Calculated properties

| Formula | Symmetry | System | Method | Remark | Result | expt. |
|---|---|---|---|---|---|---|
| NbVNi4 | Pmmn, #59 | - | r2SCAN meta-GGA | - | D_calc 8.763 g/cc; average distance from each atom to its closest neighbor 2.510 angstrom; cell length a 3.572 angstrom; b 7.708 angstrom; c 5.211 angstrom; ⟨dNN⟩ (Nb site, 12-fold coordination) 2.590 angstrom | - |
| β-SnSe | - | +1% uniaxial strain along [001] | rev-vdW-DF2 | - | calculated Eg 0.25 eV | unstrained SnSe (orthorhombic, Pnma): band gap 0.9 eV |
| L10 PtFe | P4/mmm | -0.8% biaxial strain in the (001) plane | DFT (PBEsol) | not the ground state | average volume per atom 13.2 Å³ per atom | unstrained PtFe (P4/mmm): volume 13.70 Å³/atom (diffraction) |
| V2PdNi3 | P4/mmm | - | DFT (PBEsol) | - | bulk elastic modulus 224 GPa | - |
| Cd2Zn2Se3Te | C2, #5 | +0.5% biaxial strain in the (001) plane | HSE06 hybrid DFT | - | cell length a 13.41 angstrom; b 6.074 angstrom; c 6.021 angstrom; D_calc 5.447 g/cc; average distance from each atom to its closest neighbor 2.550 angstrom; shortest center-to-vertex distance in the Zn coordination polyhedron 2.485 angstrom | - |
| AuAlF5 | P4/n, #85 | - | r²SCAN+D3(BJ) | - | formation enthalpy -2.42 eV/atom | - |
| Zr6Ge2N | P-31m, #162 | +1% biaxial strain in the (11-20) plane | PET-MAD-S 1.6 (machine-learned potential) | - | average volume per atom 20.9 Å³ per atom | - |
| Mg2Hg3ZnS6 | P3m1, #156 | at 1 GPa | HSE06 hybrid DFT | - | average volume per atom 23.5 Å³ per atom | - |
| LaCuCdAs2 | P3m1 | - | r2SCAN meta-GGA | - | electron effective mass m* 0.28 m_0 | - |
| C10H5ClO3 | P-1 | at 6 GPa | optB88-vdW | doubtful | directional harmonic mean hole mass ⟨1/mh*⟩⁻¹ 6.775 m_0 | - |
| BaSbH | P1 | -1.5% biaxial strain in the (010) plane | AM05 | - | calculated minimum direct band gap 0.423 eV | - |
| La2FeO4 | I4/mmm, #139 | - | DFT (PBEsol) | - | density of states within about 0.2 eV of the Fermi energy 0.323 states/eV per atom; spin polarization near EF -42.29 %; largest on-site spin moment 2.574 μB | - |
| ZrS3 | Cmcm, #63 | at 4.5 GPa | HSE06+D3 | - | electron effective mass m* 0.72 m_0 | - |
| C8H6N2S6 | P21/c, #14 | - | r²SCAN+D3(BJ) | - | b 9.933 angstrom; c 14.80 angstrom; D_calc 1.817 g/cc; average distance from each atom to its closest neighbor 1.352 angstrom; lattice angle β of the conventional cell 95.48 deg; shortest center-to-vertex distance in the C coordination polyhedron 1.085 angstrom | a = 4.046, b = 9.986, c = 14.858 Å (single crystal, 150 K, single-crystal X-ray diffraction, on the paper's own axes) |
| C17Fe5PdO16 | P-1, #2 | - | rVV10 | - | average volume per atom 14.4 Å³ per atom | - |
| Rb2AuNiF6 | Fm-3m, #225 | - | LAK | doubtful: it includes the strain energy of another functional's geometry | formation enthalpy -2.41 eV/atom | - |